DFT results

Task: estimate the GGA-PBEsol result for W3MoO12 (P4/mmm) (-3% uniaxial strain along [100]) (remark: doubtful).
Answer: strain energy 27.27 meV per atom

In experiments on Zr0.5Ti0.5Se2 (P2/m), the volume is 23.13 Å³/atom (diffraction).
Q: What does r²SCAN give for ordered Zr0.5Ti0.5Se2 (P-4m2, tetragonal)?
A: The average volume per atom is 23 Å³/atom.

Task: estimate the GGA-PBE result for ordered Li0.8Na0.2F (I4/mmm, tetragonal) (remark: doubtful: it includes the strain energy of another functional's geometry).
Answer: formation energy per atom -2.9 eV per atom

Experimentally, unstrained Te (P3121) has an electron mass of 0.08 m_e.
Q: What does r²SCAN give for trigonal Te (P3121, trigonal) (ε_biax = +1% in the (0001) plane, all other strains zero)?
A: The electron effective mass m* is 0.11 mₑ.

Experimentally, Cu (Fm-3m) has a bulk modulus of 140 GPa (fcc).
Task: estimate the GGA-PBEsol result for Cu (Fm-3m, cubic).
Answer: B_0 168 GPa

Task: estimate the LDA result for Co3FeMnNi3 (Pmmm, orthorhombic).
Answer: formation energy per atom 0.0 eV per atom

Q: What does GGA-PBE give for Ag2CdSn (P3m1) (+3% biaxial strain in the (10-10) plane, other dimensions held)?
A: The average nearest-neighbor distance is 2.991 Å, the d_min(Sn–first shell) is 3.130 Å and the longest Sn bond length in the first coordination shell is 3.499 Å.

Q: What does GGA-PBEsol give for ordered NiGe0.5Si0.5 (Pmn21, orthorhombic) (ε_biax = +2% in the (010) plane, all other strains zero)?
A: The density of states within about 0.2 eV of the Fermi energy is 0.286 states/eV per atom, the strain energy is 10.75 meV per atom and the mean in-plane normal stress in the tension-positive convention is 6.572 GPa.

Task: estimate the LDA result for K2NbO6Sb (Pmm2, orthorhombic) (-2% equibiaxial strain in (100)).
Answer: calculated direct gap E_g,dir 1.428 eV

Task: estimate the PET-OMAD-S (machine-learned potential) result for ZrHf2TiSi4 (Pmm2) (remark: without LO-TO splitting).
Answer: maximum zone-center phonon frequency (no LO-TO splitting) 369 cm-1

Experimentally, O2V (P21/c) has a volume of 9.84 Å³/atom (diffraction).
Task: estimate the GGA-PBE result for O2V (P3121, trigonal).
Answer: average volume per atom 19 Å³/atom

Task: estimate the PET-OMat-S (machine-learned potential) result for CdCu2 (I4/mmm, tetragonal).
Answer: average volume per atom 15 Å³/atom